Calculated properties

Crystal & Symmetry & Case & Theory & Remark & Result & observed \\
\hline
rhombohedral silicon carbide (SiC) & R-3m, #166 & (11-20)-oriented surface, thickness t = 7.7 Å & DFT (PBE) & - & average distance from each atom to its closest neighbor 1.692 angstrom; distance between the top and bottom atomic planes of the slab 6.383 angstrom; smallest interatomic separation 1.361 angstrom & - \\
monoclinic Sb2NbVO10 & Pm, #6 & - & SCAN & doubtful & electron band mass 0.61 m_e & - \\
NaGaSi2O6 & C2/c & - & revPBE+D3(BJ) & doubtful: it includes the strain energy of another functional's geometry & heat of formation -2.38 eV/atom & - \\
rhombohedral carbon (C) & R-3m, #166 & nanosheet, 1L nanosheet & PW91 & doubtful & work function φ 4.28 eV & C (P63/mmc): work function = 4.8 eV (film, 7 layers, Kelvin probe force microscopy in ultra-high vacuum) \\
tetragonal silica (SiO2) & I-4, #82 & - & non-SCC DFTB (tight binding) & doubtful & V/N 14.9 Å³ per atom & SiO2 (P3221): volume = 12.58 Å³/atom (298 K, diffraction) \\
beta-cesium chloride(110) & - & thickness t = 9.8 Å & DFT-LDA & doubtful: it includes the strain energy of another functional's geometry & surface energy σ 0.25 J/m2 & - \\
orthorhombic YSc2N3(001) & Cmcm, #63 & thickness t = 11.7 Å & DFT (PBEsol) & - & ionization potential 3.40 eV & - \\
monoclinic ordered ZnZr0.5Ti0.5O3 & C2/m, #12 & - & PW91 & - & V/N 12.8 Å³ per atom & - \\